DFT results

Within hybrid DFT (HSE06), MgZn2O3 in Cc is found to have an electronic permittivity of 3.39, a refractive index of 1.84, a birefringence of 0.007, a reflectance below the gap of 0.088 and an electronic polarisability of 7.50 Å³ per formula unit. Within hybrid DFT (HSE06), orthorhombic F₅MoN₂ in Immm, No. 71 is found to have an electronic permittivity of 2.14, a refractive index of 1.46, a birefringence of 0.034, a reflectance below the gap of 0.035 and an electronic polarisability of 8.44 Å³ per formula unit. Sr2YWO6 in P21/c was studied in hybrid DFT (HSE06), where its electronic permittivity equals 4.43, its refractive index equals 2.11, its birefringence equals 0.064, its reflectance below the gap equals 0.127 and its electronic polarisability equals 17.8 Å³ per formula unit. Within hybrid DFT (HSE06), alpha-FASI in Amm2, No. 38 is found to have an electronic permittivity of 5.98, a refractive index of 2.44, a birefringence of 0.102, a reflectance below the gap of 0.176 and an electronic polarisability of 38.3 Å³ per formula unit. Experiment gives HC(NH2)2SnI3 (Amm2) an electronic permittivity of 8 (film, doped, Drude-Lorentz fit of mid-infrared reflectance near 1710 cm-1). scheelite-type europium(II) molybdate was studied in hybrid DFT (HSE06), where its electronic permittivity equals 5.65, its refractive index equals 2.38, its birefringence equals 0.117, its reflectance below the gap equals 0.166 and its electronic polarisability equals 12.1 Å³ per formula unit. zero-dimensional perovskite tetracesium lead hexabromide in R-3c, No. 167 was studied in hybrid DFT (HSE06), where its electronic permittivity equals 2.98, its refractive index equals 1.73, its birefringence equals 0.011, its reflectance below the gap equals 0.071 and its electronic polarisability equals 43.6 Å³ per formula unit. Within r²SCAN and r²SCAN+rVV10, triclinic Sn(SCN)₂ (tin dithiocyanate) in P-1, No. 2 is found to have an electronic permittivity of 4.59, an ionic permittivity of 10.2, a refractive index of 2.14, a birefringence of 0.594, a reflectance below the gap of 0.132 and an electronic polarisability of 17.7 Å³ per formula unit. monoclinic CuO₉Sr₃Ta₂ in C2/m, No. 12 was studied in r²SCAN and HSE06 (remark: has imaginary modes), where its electronic permittivity equals 4.12, its refractive index equals 2.03, its birefringence equals 0.028, its reflectance below the gap equals 0.115, its electronic polarisability equals 23.5 Å³ per formula unit and its highest polar longitudinal frequency equals 874 cm-1. triclinic F₄GeZn in P-1, No. 2 was studied in r²SCAN and r²SCAN+rVV10, where its electronic permittivity equals 2.78, its ionic permittivity equals 8.37, its refractive index equals 1.67, its birefringence equals 0.063, its reflectance below the gap equals 0.063 and its electronic polarisability equals 6.98 Å³ per formula unit. monoclinic K₂S₅Sn₂ in C2/c, No. 15 was studied in hybrid DFT (HSE06), where its electronic permittivity equals 4.92, its refractive index equals 2.22, its birefringence equals 0.206, its reflectance below the gap equals 0.143 and its electronic polarisability equals 31.8 Å³ per formula unit. monoclinic AlPSe₄ in C2/c, No. 15 was studied in r²SCAN and r²SCAN+rVV10, where its electronic permittivity equals 5.12, its ionic permittivity equals 1.25, its refractive index equals 2.26, its birefringence equals 0.384, its reflectance below the gap equals 0.150 and its electronic polarisability equals 23.2 Å³ per formula unit. Within DFT (r2SCAN), Sr2Mg3H10 in C2/m (remark: has imaginary modes) is found to have an electronic permittivity of 3.97, a refractive index of 1.99, a birefringence of 0.021, a reflectance below the gap of 0.110, an electronic polarisability of 20.4 Å³ per formula unit and a highest polar longitudinal frequency of 1482 cm-1. trigonal CdMgSSe in P3m1, No. 156 was studied in hybrid DFT (HSE06), where its electronic permittivity equals 4.76, its refractive index equals 2.18, its birefringence equals 0.006, its reflectance below the gap equals 0.138 and its electronic polarisability equals 13.5 Å³ per formula unit. Within r²SCAN+U and HSE06, triclinic Ca₂NiO₆Sb in P-1, No. 2 is found to have an electronic permittivity of 5.10, an ionic permittivity of 10.3, a refractive index of 2.26, a birefringence of 0.250, a reflectance below the gap of 0.149 and an electronic polarisability of 15.7 Å³ per formula unit. Within DFT (r2SCAN), orthorhombic CaP₂SrZn in Cmc2₁, No. 36 is found to have an electronic permittivity of 8.28, an ionic permittivity of 7.32, a refractive index of 2.88, a birefringence of 0.076, a reflectance below the gap of 0.234 and an electronic polarisability of 19.7 Å³ per formula unit. Within DFT (r2SCAN), monoclinic B₂Bi₄O₉ in P2₁/c, No. 14 is found to have an electronic permittivity of 5.00, an ionic permittivity of 42.7, a refractive index of 2.24, a birefringence of 0.045, a reflectance below the gap of 0.146 and an electronic polarisability of 27.9 Å³ per formula unit. Within r²SCAN+rVV10 and HSE06, tetragonal CuInMn₂Se₄ in I-42m, No. 121 is found to have an electronic permittivity of 6.50, an ionic permittivity of 2.50, a refractive index of 2.55, a birefringence of 0.020, a reflectance below the gap of 0.191 and an electronic polarisability of 30.0 Å³ per formula unit. tetragonal Se₂Sr in I4/mcm, No. 140 was studied in hybrid DFT (HSE06), where its electronic permittivity equals 5.91, its refractive index equals 2.43, its birefringence equals 0.416, its reflectance below the gap equals 0.174 and its electronic polarisability equals 12.2 Å³ per formula unit. Within hybrid DFT (HSE06), monoclinic BaCaF₇Ga in P2/c, No. 13 is found to have an electronic permittivity of 2.21, a refractive index of 1.49, a birefringence of 0.015, a reflectance below the gap of 0.038 and an electronic polarisability of 9.54 Å³ per formula unit. Within r²SCAN and HSE06, CaLa2RuO6 in P21/c is found to have an electronic permittivity of 4.71, an ionic permittivity of 16.6, a refractive index of 2.17, a birefringence of 0.047, a reflectance below the gap of 0.136 and an electronic polarisability of 18.1 Å³ per formula unit. Within r²SCAN+rVV10 and PBEsol+U, orthorhombic CaMnSrTe₃ in Cmcm, No. 63 is found to have an electronic permittivity of 7.11, an ionic permittivity of 5.71, a refractive index of 2.67, a birefringence of 0.066, a reflectance below the gap of 0.207 and an electronic polarisability of 30.6 Å³ per formula unit. trigonal BaCa₂Te₃ in P-3m1, No. 164 was studied in r²SCAN and r²SCAN+rVV10, where its electronic permittivity equals 5.83, its ionic permittivity equals 5.59, its refractive index equals 2.42, its birefringence equals 0.021, its reflectance below the gap equals 0.172 and its electronic polarisability equals 31.3 Å³ per formula unit. Zr2FePtBi2 in I-42d was studied in hybrid DFT (HSE06), where its electronic permittivity equals 18.6, its refractive index equals 4.32, its birefringence equals 0.033, its reflectance below the gap equals 0.389 and its electronic polarisability equals 26.2 Å³ per formula unit. Within r²SCAN+rVV10 and HSE06, K4Re2OCl10 in I4/mmm is found to have an electronic permittivity of 3.18, an ionic permittivity of 3.56, a refractive index of 1.78, a birefringence of 0.182, a reflectance below the gap of 0.079 and an electronic polarisability of 42.8 Å³ per formula unit. rhombohedral O₃TiV in R-3, No. 148 was studied in hybrid DFT (HSE06), where its electronic permittivity equals 7.72, its refractive index equals 2.78, its birefringence equals 0.268, its reflectance below the gap equals 0.221 and its electronic polarisability equals 8.66 Å³ per formula unit. monoclinic HO₉Sr₂V₃ in P2₁/m, No. 11 was studied in r²SCAN+U and HSE06 (remark: has imaginary modes), where its electronic permittivity equals 3.64, its refractive index equals 1.91, its birefringence equals 0.080, its reflectance below the gap equals 0.097, its electronic polarisability equals 21.2 Å³ per formula unit and its highest polar longitudinal frequency equals 3165 cm-1. Within hybrid DFT (HSE06), VO2 in P-1 is found to have an electronic permittivity of 5.00, a refractive index of 2.24, a birefringence of 0.297, a reflectance below the gap of 0.146 and an electronic polarisability of 4.81 Å³ per formula unit. When VO2 (P21/c) is measured, the electronic permittivity is 9.7 and the refractive index is 2.51 (at 630 nm). Within DFT (r2SCAN), orthorhombic AlBeNa₃O₈Si₂ in P2₁2₁2, No. 18 is found to have an electronic permittivity of 2.39, an ionic permittivity of 3.32, a refractive index of 1.55, a birefringence of 0.005, a reflectance below the gap of 0.046 and an electronic polarisability of 13.5 Å³ per formula unit. monoclinic AlCrFeO₄ in C2/c, No. 15 was studied in r²SCAN+U and HSE06, where its electronic permittivity equals 4.09, its ionic permittivity equals 8.79, its refractive index equals 2.02, its birefringence equals 0.106, its reflectance below the gap equals 0.114 and its electronic polarisability equals 8.57 Å³ per formula unit. Within hybrid DFT (HSE06), hexagonal Ca₃GaNa₃P₄ in P6₃mc, No. 186 is found to have an electronic permittivity of 6.47, a refractive index of 2.54, a birefringence of 0.110, a reflectance below the gap of 0.190 and an electronic polarisability of 39.2 Å³ per formula unit. Within hybrid DFT (HSE06), trigonal GeIrMgO₆ in P-31c, No. 163 is found to have an electronic permittivity of 7.06, a refractive index of 2.66, a birefringence of 0.626, a reflectance below the gap of 0.205 and an electronic polarisability of 15.3 Å³ per formula unit. monoclinic CrMgMn₃O₈ in Cm, No. 8 was studied in r²SCAN+U and HSE06, where its electronic permittivity equals 4.83, its ionic permittivity equals 5.99, its refractive index equals 2.20, its birefringence equals 0.268, its reflectance below the gap equals 0.140 and its electronic polarisability equals 19.0 Å³ per formula unit.